Computed values

Q: What does MACE-MPA-0 (machine-learned potential) give for ordered NbAs0.125P0.875 [Cmm2] (+0.8% equibiaxial strain in (010)) (remark: without LO-TO splitting)?
A: The top zone-centre optical mode is 280 cm^-1.

Q: What does PET-OMat-S (machine-learned potential) give for AlZn2Au3 [Cmmm] (P = 2.5 GPa) (remark: without LO-TO splitting)?
A: The top zone-centre optical mode is 252 cm^-1.

Q: What does HISS give for PbSi3CGe3 [Amm2] (remark: without LO-TO splitting)?
A: The top zone-centre optical mode is 648 cm^-1.

Q: What does PBEsol give for In3Sc2YTe6 [C2/m] (remark: without LO-TO splitting)?
A: The top zone-centre optical mode is 225 cm^-1.

Q: What does r2SCAN give for pyrite-type zinc peroxide (+0.5% equibiaxial strain in (110)) (remark: without LO-TO splitting)?
A: The top zone-centre optical mode is 880 cm^-1.

Q: What does HISS give for NiV5 [P2/m] (remark: without LO-TO splitting)?
A: The top zone-centre optical mode is 324 cm^-1.

Q: What does r2SCAN give for pyrite-type silica (P = 1.5 GPa) (remark: without LO-TO splitting)?
A: The top zone-centre optical mode is 836 cm^-1.
When SiO2 (P42/mnm) at ambient pressure is measured, the highest zone-centre phonon is 966.2 cm⁻¹ (Raman).

Q: What does PBEsol give for TiSi4C5 [I-4] (remark: without LO-TO splitting)?
A: The top zone-centre optical mode is 808 cm^-1.

Q: What does LDA give for Pb2CuNi [P-3m1] (fixed NiCuSb2 cell) (remark: without LO-TO splitting)?
A: The top zone-centre optical mode is 234 cm^-1.

Task: estimate the r2SCAN result for ordered In2S2.5Te0.5 [C2/m] (remark: without LO-TO splitting).
Answer: top zone-centre optical mode 337 cm^-1

Task: estimate the Stillinger-Weber (force field) result for Cd3Hg2S5 [I-4m2] (remark: without LO-TO splitting).
Answer: top zone-centre optical mode 379 cm^-1

Task: estimate the r2SCAN result for AlGa2AsSb2 [P3m1] (fixed Ga2AlPSb2 cell) (remark: without LO-TO splitting).
Answer: top zone-centre optical mode 346 cm^-1